Crystal & Symmetry & Case & Functional & Remark & Result & measured \\
\hline
ReNCl$_{4}$ (rhenium nitride tetrachloride) & I4 & at 6 GPa & r2SCAN+rVV10 & without LO-TO splitting & top optical phonon 1029 cm⁻¹ & - \\
Cu$_{3}$SrO$_{4}$ & Cmmm & -1% uniaxial strain along [010] & GGA-PBEsol & doubtful; without LO-TO splitting & top optical phonon 557 cm⁻¹ & - \\
Au2SnSb & R-3m & +1.5% biaxial strain in the (11-20) plane & HSE12s & - & calculated band gap 0.0 eV & - \\
Sn$_{2}$HfGeO$_{8}$ & Imm2 & - & GGA-PBEsol & - & volume 12 Å³ per atom & - \\
MgZn3STe3 & R3m & - & GGA-PBEsol & - & energy of formation -0.6 eV per atom & - \\
MgZn3S3Se & Amm2 & -3% biaxial strain in the (001) plane & GGA-PBEsol & - & volume 20 Å³ per atom & - \\
ZnNiBa$_{2}$ & R3m & - & GGA-PBEsol & - & volume 33 Å³ per atom & - \\
orthorhombic tridymite (silicon(IV) oxide) & C222$_{1}$ & -1% biaxial strain in the (001) plane & r2SCAN+rVV10 & - & volume 14 Å³ per atom & unstrained SiO2 (C2221): volume = 15.08 Å³/atom (diffraction) \\
NiPdSr & Imma & - & GGA-PBEsol & - & density of states within about 0.2 eV of the Fermi level 0.695 states/eV per atom; shear modulus (Hill average) 37.32 GPa; Young's modulus (Hill average) 98.71 GPa; Poisson's ratio (Hill average) 0.322; longitudinal speed of sound in a polycrystal 4.266 km/s; transverse speed of sound in a polycrystal 2.184 km/s & - \\
Sn$_{2}$Cu$_{2}$Pd & P$\bar{6}$m2 & - & MS0 & - & density of states within about 0.2 eV of the Fermi level 0.246 states/eV per atom & - \\
AlZn$_{3}$Ni$_{3}$ & R$\bar{3}$m & - & r²SCAN & doubtful & density of states within about 0.2 eV of the Fermi level 0.339 states/eV per atom & - \\
Al2BAs3 & P3m1 & -1% uniaxial strain along [0001] & r²SCAN & - & volume 20 Å³ per atom & - \\
KRbN$_{2}$F & C2/m & - & HSE & - & calculated band gap 0.0 eV & - \\
Nb$_{3}$Zr$_{5}$ & P4/mmm & - & GGA-PBEsol & - & energy of formation 0.1 eV per atom & - \\
MoTa$_{4}$ & R$\bar{3}$m & - & HISS & - & elastic constant C33 388.5 GPa; elastic constant C44 89.23 GPa; Poisson's ratio (Hill average) 0.331; longitudinal speed of sound in a polycrystal 4.647 km/s; transverse speed of sound in a polycrystal 2.338 km/s; elastic Debye temperature 300.7 K & - \\
InTlNa$_{2}$Br$_{4}$ & P2/m & -1.5% uniaxial strain along [100] & DFT-LDA & - & energy relative to the unstrained cell 0.315 meV/atom; uniaxial stress, positive in tension -0.227 GPa & - \\